Calculated properties

Within HSEsol, perovskite lanthanum scandium oxide (+2% biaxial strain parallel to (001), zero out-of-plane strain) is found to have a computed VBM–CBM gap of 5.77 eV. Experimentally, unstrained LaScO3 (Pnma) has a band gap of 6.0 eV (onset of optical conductivity).

HfTaNbN3 in P21/m (-1.6% uniaxial strain along [100]) was studied in WC, where its computed VBM–CBM gap equals 0.00 eV.

inverse spinel Mg2SnO4 in Imma was studied in r2SCAN, where its computed VBM–CBM gap equals 3.44 eV.

CaMn2Si4O12 in C2 was studied in HSE03, where its computed VBM–CBM gap equals 2.57 eV.

Si3CGe2 in P3m1, No. 156 (+2.25% (0001) biaxial strain) was studied in SCAN, where its computed VBM–CBM gap equals 0.00 eV.

trigonal caesium antimony bromide (under uniaxial strain of +2% in the [1-100] direction) was studied in HSE06, where its computed VBM–CBM gap equals 2.59 eV. Experimentally, unstrained Cs3Sb2Br9 (P-3m1) has an optical gap of 2.52 eV (powder, absorption edge).

W4Se5Te3 in P3m1, No. 156 was studied in PBE0@PBE, where its computed VBM–CBM gap equals 1.61 eV.

InScNAs in P3m1 was studied in PBE0, where its computed VBM–CBM gap equals 1.34 eV.